{"formula": "HoAuIn", "sg": "P-62m", "xc": "r2SCAN", "volume [Å³/atom]": 22.4, "experimental value": "volume 22.02 Å³/atom (diffraction)"}
{"formula": "Ca2LaSnN", "sg": "P4/mmm", "xc": "r2SCAN+rVV10", "volume [Å³/atom]": 24.2}
{"formula": "Gd11Ni4In9", "sg": "Cmmm", "xc": "r2SCAN", "volume [Å³/atom]": 24.2}
{"formula": "Fe5Al", "sg": "C2/m", "xc": "r2SCAN", "volume [Å³/atom]": 12.0}